First-principles data

Y-Ir-In-Ga compound YIrInGa4 [P4/mmm] by SevenNet-0 (machine-learned potential) -> min. optical phonon freq. at Γ (imag. as negative) 59.19 cm⁻¹
Ta-Mn-Ru compound TaMn4Ru [F-43m], -1% biaxial strain in the (111) plane by DFT-PBEsol (remark: without LO-TO splitting) -> ω_max(Γ) 325 cm⁻¹
stannite copper zinc germanium sulfide, +2.4% uniaxial strain along [001], other dimensions held by DFT-PBEsol -> min. optical phonon freq. at Γ (imag. as negative) 82.74 cm⁻¹
Zn5STe4 [I-4] by DFT-PBEsol (remark: doubtful) -> ε_∞ (isotropic average) 8.616, n_avg (long-wavelength limit, mean over directions) 2.935
La-Zn-Ga compound LaZnGa3 [I-4m2] by DFT-PBEsol -> atomic volume 19 Å3/atom
rubidium potassium telluride RbKTe [P4/nmm] by DFT-HSE06 -> calculated lowest direct bandgap 2.619 eV
Nd-Ni-In compound NdNi4In [F-43m], on the lattice of NdNi4Cd by LDA+U -> electronic density of states near the Fermi level (within about 0.2 eV) 0.591 states/eV per atom, spin polarization ratio near the Fermi energy 4.09 %, largest atomic spin magnetic moment 2.886 μB
Ba-Sr-Pt-Ga compound BaSrPtGa [R3m], at 2 GPa by DFT-HSE06 -> electronic density of states near the Fermi level (within about 0.2 eV) 0.791 states/eV per atom, average Fermi velocity 4.014 10⁵ m/s
lithium potassium mercury telluride LiKHgTe [F-43m] by PET-OMat-S (machine-learned potential) (remark: doubtful: the cell is unstable against strain in DFT) -> elastic stiffness constant C11 35.92 GPa, elastic stiffness constant C12 9.73 GPa, elastic stiffness constant C44 -43.50 GPa
barium gold nitride Ba2AuN [R-3m] by DFT-PBEsol (remark: doubtful) -> orientationally averaged effective hole mass (harmonic average) 0.446 mₑ
Mo-Rh-Al compound Mo2RhAl [P4/mmm] by SCAN -> electronic density of states near the Fermi level (within about 0.2 eV) 0.599 states/eV per atom, average Fermi velocity 3.731 10⁵ m/s
LiO [P-6m2] by DFT-HSE06 -> unit-cell parameter a 3.101 Å, c 3.942 Å, ρ_calc 2.320 g/cm^3, mean nearest-neighbour distance 1.779 Å, distance from lithium to the closest atom in its first coordination shell 1.942 Å, longest Li bond length in the first coordination shell 2.166 Å [observed: LiO (P63/mmc): density 2.31 g/cm³]
tantalum bismuth oxide TaBiO5 [C2/c], on the lattice of VBiO5 by DFT-PBEsol (remark: doubtful) -> static dielectric constant κ 10
CaTaNO2 [P4mm] by SevenNet-l3i5 (machine-learned potential) -> B_0 102 GPa
MgCu2GeTe4 [I-42m], +4.5% biaxial strain in the (001) plane by DFT-PBEsol -> min. optical phonon freq. at Γ (imag. as negative) 43.14 cm⁻¹
rubidium gallium fluoride RbGaF4 [P4/mmm] by DFT-PBEsol (remark: doubtful: two programs disagree under PBEsol) -> atomic volume 16 Å3/atom
Mo-Mn-Pt compound MoMn2Pt [P4/mmm] by PET-OMat-S (machine-learned potential) -> elastic stiffness constant C44 142.0 GPa, Voigt-Reuss-Hill Poisson ratio ν_VRH 0.167, polycrystalline longitudinal sound velocity 4.415 km s⁻¹, S-wave velocity of the polycrystalline material 2.792 km s⁻¹, elastic Debye temperature θ_D 381.3 K
La2PtAu [R-3m] by DFT-PBEsol -> elastic stiffness constant C13 64.35 GPa, elastic stiffness constant C33 89.49 GPa, elastic stiffness constant C44 31.40 GPa, orientationally averaged unscreened plasma frequency 4.419 eV, in-plane Drude plasma frequency 4.396 eV, Drude plasma energy ħω_p along the c axis 4.467 eV
hafnium disulfide (HfS2) [R-3m] by r²SCAN+D3(BJ) -> ρ_calc 5.876 g/cm^3, mean nearest-neighbour distance 2.541 Å, unit-cell parameter a 3.633 Å, c 17.99 Å, smallest separation between any hafnium atom and another atom 2.541 Å [observed: HfS2 (hexagonal, P-3m1): density 6.03 g/cm³ (theoretical density)]
Ti3S3Se2Te [R3], at 1 GPa by DFT-r2SCAN -> electronic density of states near the Fermi level (within about 0.2 eV) 0.258 states/eV per atom
WV3S6Te2 [P3m1] by optB86b-vdW -> calculated energy gap 0.0 eV
cesium lithium cadmium sulfide CsLiCdS2 [I-4m2] by DFT-HSE06 -> calculated energy gap 3.2 eV
SrSnSSe [P4/mmm] by vdW-DF -> atomic volume 30 Å3/atom
titanium tungsten nitride TiW2N3 [R32] by optB88-vdW (remark: doubtful: it includes the strain energy of another functional's geometry) -> enthalpy of formation -1.0 eV per atom
CdAlPSe [R3m] by WC (remark: doubtful: it includes the strain energy of another functional's geometry) -> enthalpy of formation -0.5 eV per atom
LaSrSb2As2 [Amm2] by TM (remark: doubtful) -> electronic density of states near the Fermi level (within about 0.2 eV) 0.336 states/eV per atom
TaNb3As2P2 [Cm] by DFT-PBEsol -> atomic volume 16 Å3/atom
ordered Cd0.6Mg0.4Se [R3m], +1.2% shear strain between [1-100] and [11-20] by DFT-HSE06 -> calculated energy gap 1.9 eV
Ti-Ir-Cu-Ga compound TiIrCuGa [F-43m] by DFT-PBEsol -> enthalpy of formation -0.5 eV per atom
zinc-blende ZnS [F-43m], +1% biaxial strain in the (111) plane by PBEsol+D3 -> atomic volume 19 Å3/atom [observed: unstrained ZnS (F-43m): volume 19.09 Å³/atom (diffraction)]
hafnium tantalum phosphide HfTa3P2 [I4mm] by PET-OMAD-S (machine-learned potential) (remark: without LO-TO splitting) -> ω_max(Γ) 382 cm⁻¹
CrB [Cmcm], +1.2% shear strain between [100] and [010] by SevenNet-l3i5 (machine-learned potential) -> min. optical phonon freq. at Γ (imag. as negative) 194.5 cm⁻¹